At the r2SCAN, harmonic level, NdSc7Hf8N16 (space group R-3m) (element: Nd) shows a one-dimensional root-mean-square displacement of neodymium at 298 K from r2SCAN of 0.048 angstrom.

At the HSE06 level, InGa3O3N2 (space group P63/mmc) shows a calculated E_gap of 2.63 eV.

At the r²SCAN level, the (1 0 1̄) surface plane of Bi₄O₅F₂ (space group P2₁, monoclinic) shows an ionisation energy of 5.49 eV.

According to r2SCAN+rVV10, MgIn₄Al₂SiP₈ (space group P2, monoclinic) has a ΔEf of -0.46 eV/atom.

According to r²SCAN, barium cadmium tungsten nitride (BaCd₂WN₄) (space group I4̄2m, tetragonal) (face: (0 0 1)) has a proportion of the equilibrium crystal habit covered by {001} faces of 7 %.

According to r²SCAN, the (1 3 1) surface plane of Ca₂LaYGa₂O₈ (space group Pmc2₁, orthorhombic) has an E_surf of 1.24 J/m^2.

According to r²SCAN, wurtzite BP (space group P6₃mc, hexagonal) has a V/N of 11.7 Å3/atom. Experiment gives BP (F-43m) a volume of 11.68 Å³/atom (diffraction).

According to r2SCAN+rVV10, the (0 1 0) surface plane of lutetium hafnium tin sulfide (Lu₂HfSnS₆) (space group Pmc2₁, orthorhombic) has an ionisation energy of 5.99 eV.

According to DD-r2SCANH with spin-orbit coupling, Na₆Sr₄TaSbO₁₂ (space group F222, orthorhombic) has a difference between the lowest direct and fundamental band gaps (E_dir − Eg) in DD-r2SCANH of 0.07 eV.

According to r2SCAN+rVV10, the (1 0 1̄) surface plane of GdIn₇TeSe₁₉ (space group P1, triclinic) has an E_surf of 0.14 J/m^2.

At the r²SCAN level, a neutral missing oxygen atom in strontium silver ruthenium oxide (SrAg₃Ru₄O₁₂) (space group C2/m, monoclinic) shows a vacancy-induced change in total magnetic moment of -2.79 Bohr magnetons.

According to r²SCAN, the (102) surface of Li3Zn2Be2Al3S10 (space group P1) has an E_surf of 0.40 J/m^2.

According to r²SCAN, Ba2CoRuO6 (space group P63/mmc) has a site magnetic moment (max.) of 2.72 Bohr magnetons, a Js of 0.00 T and an E(lowest non-FM order) − E(FM) of -98 meV per magnetic atom.

At the r²SCAN level, Ta₁₃C₁₂Sb₂ (space group P3̄m1, trigonal) shows a density of 13.24 g/cm3, a signed distance to the hull of all other phases (positive above) of 31 meV atom⁻¹, an E_coh per atom of 8.02 eV/atom and a DOS at EF of 0.32 per eV per atom.

According to r²SCAN, intermetallic TaNbAu₂ (space group P4mm, tetragonal) (remark: the magnetic order is undecided) has a site magnetic moment (max.) of 0.47 Bohr magnetons, a Js of 0.00 T, an absolute spin polarisation at the Fermi level of 0.00 % and an E(lowest non-FM order) − E(FM) of -3 meV per magnetic atom.

According to r²SCAN, the (0 0 1) surface plane of K₃Na₂Ag₃Sn₄O₁₂ (space group C2/m, monoclinic) (remark: may be polar) has an E_surf of 1.84 J/m^2.

At the r2SCAN+rVV10 level, the (1 0 0) surface plane of barium yttrium telluride (BaY₂Te₄) (space group Pnma, orthorhombic) shows an ionisation energy of 4.55 eV.

According to DD-RSH-CAM, as a correction to r2SCAN, the (010) surface of Ga2AlN3 (space group Imm2) has a DD-RSH-CAM electron affinity of 2.70 eV and an ionisation energy of the most stable surface (DD-RSH-CAM) of 7.03 eV.

According to r²SCAN, the (112̄0) surface plane of Hf₂ZrOs₄Ir₂Al₂Si (space group P3̄m1, trigonal) has an E_surf of 2.49 J/m^2.

According to r2SCAN+rVV10, the (1 0 0) surface plane of silver bismuth telluride (AgBi₂Te₄) (space group C2/m, monoclinic) has an E_surf of 0.26 J/m^2.

At the r2SCAN+rVV10 level, rocksalt PbS shows a density of 7.58 g/cm3 and an E_coh per atom of 3.76 eV/atom. As measured, PbS (Fm-3m) has a density of 7.61 g/cm³ (298 K) and a cohesive energy of 570 kJ/mol (heats of formation).

At the HSE06 level, gadolinium scandium sulfide (GdSc₃S₆) (space group P2₁/m, monoclinic) shows a calculated E_gap of 1.43 eV.

According to r²SCAN, FePt8 (space group I4/mmm) has a density of 19.86 g/cm3, a signed distance to the hull of all other phases (positive above) of -17 meV atom⁻¹, an E_coh per atom of 5.71 eV/atom and a DOS at EF of 0.83 per eV per atom.

According to G0W0 with spin-orbit coupling, Sr₄Ti₃GeO₁₂ (space group P4/mnc, tetragonal) has a calculated E_gap of 3.83 eV.

At the r2SCAN+rVV10 level, yttrium mercury telluride (YHg₂Te₄) (space group R3̄m, rhombohedral) shows a ΔEf of -0.58 eV/atom.

According to r²SCAN, Re₄C₂N (space group P6₃/mmc, hexagonal) (spin polarization neglected) has a calculated E_gap of 0.00 eV.

At the r²SCAN level, MgScTi₂CN₃ (space group R3m, rhombohedral) shows a V/N of 10.3 Å3/atom.

At the r²SCAN level, CuScNb7TcO21 (space group P1) shows a site magnetic moment (max.) of 2.08 Bohr magnetons, a Js of 0.00 T and an E(lowest non-FM order) − E(FM) of -2 meV per magnetic atom.

At the r2SCAN+rVV10 level, the (1 0 1) surface plane of silver copper tin telluride (AgCuSnTe₃) (space group P2₁/m, monoclinic) (remark: perhaps lowered by a distortion) shows an E_surf of 0.42 J/m^2.

According to HSE06 with spin-orbit coupling, Mg3CTe (space group Pm-3m) has an Eg,dir − Eg (HSE06+SOC) of 0.00 eV and a HSE06 band gap reduction due to spin-orbit coupling of 0.14 eV.

At the HSE06, as a correction to r2SCAN+rVV10 level, the (0 0 1) surface plane of In₅O₅(OH)Cl₄ (space group P2₁/m, monoclinic) shows an ionization energy (HSE06) of 8.89 eV and an electron affinity χ calculated with HSE06 of 6.90 eV.

According to r²SCAN, intermetallic Ti₄PdZnGa₁₀ (space group Immm, orthorhombic) has a net magnetic moment μ of 0.00 μB per atom.